GW (G0W0 from PBE) run on half-Heusler SnPtTi finished: theoretical band-gap energy = 1.01 eV
HSE06 hybrid DFT run on ScBiAl2O6 in R3, on the lattice of ScBiFe2O6 finished: theoretical band-gap energy = 4.58 eV
DFT (PBEsol) run on Cu3CdS4 in P3m1, trigonal finished: theoretical band-gap energy = 0.00 eV
DFT (PBE) run on SnBa2 in Pnma, orthorhombic finished: theoretical band-gap energy = 0.00 eV
HSE06@PBE run on MoW3Se5Te3 in P3m1, trigonal, under +1.5% shear between [11-20] and [0001] finished: theoretical band-gap energy = 1.10 eV
DFT (PBE) run on ordered Ge1.5Sn1.5N4 in R-3m, rhombohedral finished: theoretical band-gap energy = 0.57 eV
r2SCAN meta-GGA run on ordered AlP0.75As0.25 in Amm2, orthorhombic, +2.4% axial strain along [010] at fixed cross-section finished: theoretical band-gap energy = 1.67 eV
revPBE+D3(BJ) run on AlB3As4 in Pmm2, orthorhombic (remark: doubtful: the gap is so narrow that the bands may be crossed or inverted) finished: theoretical band-gap energy = 0.07 eV
GW (G0W0 from PBE) run on YBe2N2Cl in P-6m2, hexagonal, +1.6% equibiaxial strain in (0001) finished: theoretical band-gap energy = 2.62 eV
PBE0@PBE run on SnGe3HfSiN8 in Pm, -0.75% uniaxial strain along [100] finished: theoretical band-gap energy = 3.40 eV
HSE06@PBE run on CaCs2H2Cl2 in P4/mmm, tetragonal finished: theoretical band-gap energy = 4.95 eV
DFT (PBE) run on Zr4CN3 in Pmmm, orthorhombic, in the unit cell of Ti4CN3 finished: theoretical band-gap energy = 0.00 eV
HSE06 hybrid DFT run on InAlPSb in Pmm2, -2% biaxial strain in the (001) plane finished: theoretical band-gap energy = 0.72 eV
HSE06@PBE run on α-Si3N4, -0.5% equibiaxial strain in (11-20) finished: theoretical band-gap energy = 6.08 eV [experimental value: unstrained Si3N4 (P31c): optical gap = 5.6 eV (powder, diffuse reflectance edge)]
DFT (PBE) run on NbAlPbLaO6 in P4/nmm, tetragonal finished: theoretical band-gap energy = 0.00 eV
HSE06 hybrid DFT run on MoTiBa2O6 in Fm-3m, cubic finished: theoretical band-gap energy = 0.00 eV